Computed values

V3MnO8 (Cm) | GGA-PBEsol | density of states within about 0.4 eV of the Fermi energy 0.341 states/eV per atom | spin polarization around the Fermi energy 65.72 % | maximum local spin moment 3.226 Bohr magnetons
ZnHg<sub>2</sub>Mg<sub>2</sub>Te<sub>5</sub> (R3m), R3m-ordered, unlike-pair fraction 25% | r²SCANh | calculated energy band gap 1.2 eV
TiSSe (I2<sub>1</sub>2<sub>1</sub>2<sub>1</sub>), -1% strain applied along the [010] axis | WC | calculated smallest valence-to-conduction band gap at the same k-point 1.413 eV
MnKSb (P4/nmm) | SCAN | maximum local spin moment 4.194 Bohr magnetons; vs observed: ordered moment 4.1 μB (powder, for Mn, 11 K, neutron diffraction)
V4Co5P5 (I-4) | GGA-PBEsol | E<sub>f</sub> -0.7 eV/atom
AgGaTe2 (I-42d) | r²SCAN0 | calculated smallest valence-to-conduction band gap at the same k-point 2.012 eV; vs observed: band gap 1.32 eV (chalcopyrite, direct)
VTlF<sub>8</sub> (Amm2), +2% strain applied along the [001] axis | HSE | m<sub>e</sub>* 0.55 m_0
Sn<sub>3</sub>GaPd<sub>2</sub>Sc<sub>3</sub> (P-6) | TM | E<sub>f</sub> -0.8 eV/atom
In<sub>5</sub>CoY (P4/mmm), +0.8% strain applied along the [001] axis | SCAN | density of states within about 0.2 eV of the Fermi energy 0.324 states/eV per atom
MgLiCuSnSTe3 (P1) | evGW@r²SCAN | calculated smallest valence-to-conduction band gap at the same k-point 1.559 eV | median optical transition energy 5.215 eV
PtCs<sub>2</sub>Sb<sub>2</sub> (Cmcm) | HSE | calculated energy band gap 1.3 eV
In<sub>3</sub>Ni<sub>3</sub>RuTi (Amm2) | MACE-MPA-0 (machine-learned potential) (remark: without LO-TO splitting) | maximum zone-center phonon frequency (no LO-TO splitting) 222 cm⁻¹
AgAu4InSn2 (Pmm2) | GGA-PBEsol | E<sub>f</sub> 0.0 eV/atom
Ga<sub>2</sub>Li<sub>2</sub>S<sub>3</sub>Te (C2) | DFT-LDA | m<sub>e</sub>* 0.32 m_0
BaSrZrTaO6 (P4/nmm), +0.75% shear strain between [001] and [110] | HSE | calculated energy band gap 0.0 eV
Mo<sub>2</sub>As<sub>3</sub> (C2/m), biaxial ε<sub>∥</sub> = -0.8%, (001) plane | r²SCAN | cell volume per atom 17 Å3/atom
Ag<sub>3</sub>Ni<sub>5</sub> (Pmm2) | AM05 (remark: doubtful: it includes the strain energy of another functional's geometry) | E<sub>f</sub> 0.3 eV/atom
PbSeS (P4/mbm) | HISS+SOC | calculated energy band gap 0.3 eV
Mn<sub>5</sub>WSc<sub>4</sub> (P4/mmm), FM | r²SCAN (remark: doubtful) | E<sub>f</sub> 0.0 eV/atom
Sc3As2Se (P-3m1) | GGA-PBEsol | cell volume per atom 20 Å3/atom
Fe2Co4Si3Ge (Pmm2), -1% uniaxial strain along [001] | PET-OMat-S (machine-learned potential) | cell volume per atom 12 Å3/atom
Ta3BC3 (Imm2) | BEEF-vdW | calculated energy band gap 0.0 eV
MoPt<sub>3</sub>Se<sub>6</sub>Te<sub>2</sub> (Pmm2) | r²SCAN+D3(BJ) | ρ 8.884 g/cm³ | mean nearest-neighbor separation 2.559 Å | cell parameter a 3.530 Å | b-axis lattice constant 12.05 Å | unit-cell edge length c 6.195 Å | mean distance d<sub>avg</sub> of the 6 nearest atoms from the Pt site 2.617 Å
Cd<sub>5</sub>Mg<sub>2</sub>STe<sub>6</sub> (Cm), ε = +2% along [010], all other strain components zero | HSE | calculated energy band gap 1.8 eV